Simulation summary

1. layered α-LiAlO2: DFT-HSE06 calculated least direct gap 8.56 eV
2. Hg2SnSiP4 [I-4]: DFT-HSE06 calculated least direct gap 1.20 eV, calculated band gap with spin-orbit coupling 1.19 eV, density 6.03 g/cm³, energy above competing phases 7 meV/atom
3. Rb2HgO2 [I4/mmm]: DFT-HSE06 calculated least direct gap 3.65 eV, calculated band gap with spin-orbit coupling 3.45 eV
4. LaInS3 [Pnma]: DFT-HSE06 calculated least direct gap 2.01 eV, calculated band gap with spin-orbit coupling 1.79 eV
5. Pb2SnO6 [C2/c]: DFT-HSE06 calculated least direct gap 0.71 eV, calculated band gap with spin-orbit coupling 0.68 eV
6. ordered Cd0.25Zn0.75Se [I-42m]: r²SCAN+rVV10 calculated least direct gap 1.56 eV; vs measured: Cd0.25Zn0.75Se (alloy, F-43m): band gap = 2.46 eV (film, 15 K, photoluminescence)
7. SrCd3O4 [Cmmm]: DFT-HSE06 calculated least direct gap 1.47 eV, calculated band gap with spin-orbit coupling 1.46 eV
8. hexagonal ErInO3: DFT-HSE06 (remark: 4f levels left out) calculated least direct gap 3.74 eV
9. ordered In0.75Al0.25P [P-43m]: DFT-HSE06 calculated least direct gap 2.02 eV, calculated band gap with spin-orbit coupling 1.99 eV; vs measured: In0.75Al0.25P (alloy, P63mc): band gap = 2.05 eV (nanostructure, 300 K, cathodoluminescence)
10. In2GaAs3 [I-4m2]: r²SCAN+rVV10 calculated least direct gap 0.25 eV, calculated band gap with spin-orbit coupling 0.15 eV
11. alpha-NbO2: DFT-HSE06 calculated least direct gap 1.64 eV, calculated band gap with spin-orbit coupling 1.49 eV; vs measured: band gap = 0.88 eV
12. Cd5TeS4 [R3m]: r²SCAN+rVV10 calculated least direct gap 0.15 eV; vs measured: CdS0.8Te0.2 (alloy, wurtzite, P63mc): optical gap = 2.0 eV (film, direct allowed transition, optical transmission)